Q: What does r2SCAN meta-GGA give for Mg$_3$HgSe$_3$Te (#156) ((11-20) plane strained biaxially by +2.4%, remaining dimensions unchanged)?
A: The theoretical E$_g$^dir is 0.799 eV.

Task: estimate the r2SCAN meta-GGA result for the lutetium lanthanum nitride LuLaN$_2$ (#166).
Answer: calculated density 8.975 g cm⁻³, avg. NN distance r$_{NN}$ 2.474 angstrom, a-axis lattice constant 3.535 angstrom, unit-cell edge length c 17.53 angstrom and mean bond length between the N site and its 3 nearest neighbours 2.436 angstrom

Q: What does HSE06 hybrid DFT give for the indium phosphide InP (+2% isotropic strain within the (110) plane)?
A: The min. optical phonon freq. at Γ (imag. as negative) is 284.6 cm⁻¹.

Q: What does r2SCAN meta-GGA give for SiSn (#187) (under 1 GPa pressure)?
A: The mean atomic volume is 26.7 Å3/atom.

Task: estimate the HSE06 hybrid DFT result for SnCs$_2$Cl$_4$I$_2$ (#139).
Answer: highest phonon frequency at q = 0 for the cell used in the calculation 283.4 cm⁻¹

Q: What does GGA-PBEsol give for the barium lead vanadium oxide Ba$_2$PbV$_6$O$_{18}$ (#21)?
A: The VRH shear modulus G is 21.21 GPa, the Young's modulus (Voigt–Reuss–Hill average) is 56.55 GPa, the highest phonon frequency at q = 0 for the cell used in the calculation is 979.1 cm⁻¹, the ν$_{VRH}$ is 0.333, the polycrystalline P-wave velocity is 4.409 km/s and the polycrystalline shear wave velocity is 2.205 km/s.

Q: What does GGA-PBEsol give for the zirconium tantalum silicide ZrTaSi (#139) (remark: doubtful: it relaxed to a cell whose proportions differ from the given one's by over 8%)?
A: The mean atomic volume is 17.7 Å3/atom.

Task: estimate the HSE06 hybrid DFT result for Cd4ZnTe5 (I-4m2).
Answer: enthalpy of formation -0.60 eV per atom

Q: What does r2SCAN meta-GGA give for Sc6Ga2N (Fm-3m) (+1% biaxial strain in the (001) plane, other dimensions held)?
A: The bulk resistivity at room temperature is 79.0 uOhm cm.

As measured, unstrained Pt (fcc, Fm-3m) has a = 3.92 Å and a density of 21.46 g/cm³ (298 K, X-ray density).
Task: estimate the r2SCAN meta-GGA result for Pt (+0.75% isotropic strain within the (111) plane).
Answer: a-axis lattice constant 3.947 angstrom, calculated density 21.07 g cm⁻³, avg. NN distance r$_{NN}$ 2.775 angstrom, minimum distance from Pt to its nearest neighbors 2.775 angstrom, distance from Pt to its farthest first-shell neighbor 2.807 angstrom and strain perpendicular to the (111) plane -0.966 %

Task: estimate the revTPSS result for the aluminum tantalum oxide AlTaO$_4$ (#65).
Answer: enthalpy of formation -2.86 eV per atom

Task: estimate the r2SCAN meta-GGA result for the vanadium zirconium titanium nitride VZr$_2$TiN$_4$ (#65) (remark: doubtful).
Answer: mean atomic volume 11.0 Å3/atom

Q: What does r2SCAN meta-GGA give for Cr6PdPtN2 (Fm-3m)?
A: The electronic density of states near the Fermi level (within about 0.2 eV) is 1.307 states/eV per atom.

As measured, KMgBi (P4/nmm) at ambient pressure has a band gap of 0.02 eV (single crystal, 5.2 K, scanning tunnelling spectroscopy).
Q: What does QSGW give for KMgBi intermetallic (#129) (under 8 GPa pressure)?
A: The theoretical E$_g$^dir is 2.173 eV.

As measured, Si (Cmcm) has a smallest direct gap of 1.51 eV (single crystal, optical absorption).
Q: What does HSE06 hybrid DFT give for open-framework Si (Si24) (#63)?
A: The theoretical E$_g$^dir is 1.093 eV.

Task: estimate the r2SCAN meta-GGA result for the cadmium mercury zinc selenide Cd$_3$HgZn$_2$Se$_6$ (#156) (using the Cd$_3$HgZn$_2$S$_6$ cell parameters).
Answer: avg. NN distance r$_{NN}$ 2.446 angstrom and mean bond length between the Se site and its 4 nearest neighbours 2.484 angstrom